Calculated properties

Zn₂HgCdS₄ in I-42m (+1% uniaxial strain along [001]) was studied in PBEsol, where its mean atomic volume equals 22.0 Å^3/atom.
Mg2PbF6 in P-31m was studied in r2SCAN, where its mean atomic volume equals 13.8 Å^3/atom.
Within PET-MAD-S 1.6 (machine-learned potential), La4GeSi3 in Pmm2 (-1.5% biaxial strain in the (001) plane) is found to have a mean atomic volume of 25.3 Å^3/atom.
Within PBEsol, TaSi₃C₂Ge₂ in P-4m2 is found to have a mean atomic volume of 14.4 Å^3/atom.
SnGe₄O₅ in C2/m was studied in PBEsol, where its mean atomic volume equals 14.1 Å^3/atom.
Al₃GaIn₃P₇ in R3m was studied in PET-OMAD-S+D3(BJ) (machine-learned potential), where its mean atomic volume equals 21.9 Å^3/atom.
Within PBEsol, FePd3Ni4 in Immm is found to have a mean atomic volume of 12.2 Å^3/atom.
Within EAM (force field), C15 PbAu₂ is found to have a mean atomic volume of 21.1 Å^3/atom. As measured, it has a volume of 20.75 Å³/atom (diffraction).
Within HSE06, Mg2AgBr5 in Cmcm is found to have a mean atomic volume of 28.2 Å^3/atom.
Within PET-OMat-S (machine-learned potential), Ga₂AlAg₃S₆ in P31c (+1.6% uniaxial strain along [11-20]) is found to have a mean atomic volume of 19.3 Å^3/atom.
Pb₅In₇ in Pmm2 was studied in r2SCAN, where its mean atomic volume equals 28.6 Å^3/atom.
Within HSE06, Ni₅GeAs in P4/mmm is found to have a mean atomic volume of 11.8 Å^3/atom.
Within BEEF-vdW, germanium dibromide (GeBr₂) in P-3m1 is found to have a mean atomic volume of 32.8 Å^3/atom. In the lab, GeBr2 (P21/c) shows a volume of 30.49 Å³/atom (diffraction).
Within MACE-MPA-0 (machine-learned potential), Li5NBr2 in Immm (-1.5% biaxial strain in the (001) plane) is found to have a mean atomic volume of 17.0 Å^3/atom.
Within r2SCAN, Ca2Al3GaB4O14 in R3 is found to have a mean atomic volume of 13.3 Å^3/atom.
ZrMn6Ge6 in P6/mmm (spins 120° order) was studied in HSE06 (remark: doubtful), where its mean atomic volume equals 16.5 Å^3/atom. Experiment gives ZrMn6Ge6 (P6/mmm) a volume of 14.27 Å³/atom (diffraction).
AlW₂V₃ in P4/mmm was studied in HSE06, where its mean atomic volume equals 14.3 Å^3/atom.
Within GFN1-xTB (tight binding), Ti₃C₂N in Immm (at 6 GPa) is found to have a mean atomic volume of 9.4 Å^3/atom.
Sr4SeTe3 in Cmmm (-1.2% uniaxial strain along [100]) was studied in r2SCAN, where its mean atomic volume equals 35.8 Å^3/atom.
Ni₃PdCo in Imm2 was studied in PBEsol, where its mean atomic volume equals 11.3 Å^3/atom.
CV₂ in P-3m1 was studied in GFN1-xTB (tight binding), where its mean atomic volume equals 10.9 Å^3/atom. Measurements on CV2 (Pbcn) find a volume of 10.99 Å³/atom (diffraction).
Within r2SCAN, BeZnGe2N4 in Ama2 is found to have a mean atomic volume of 10.3 Å^3/atom.
Al₆Eu₂CaGe₆ in P-31m (-1.5% biaxial strain in the (0001) plane) was studied in PBEsol, where its mean atomic volume equals 20.9 Å^3/atom.
Within PET-OMat-S (machine-learned potential), CaPb₂NSb in P4/mmm is found to have a mean atomic volume of 25.4 Å^3/atom.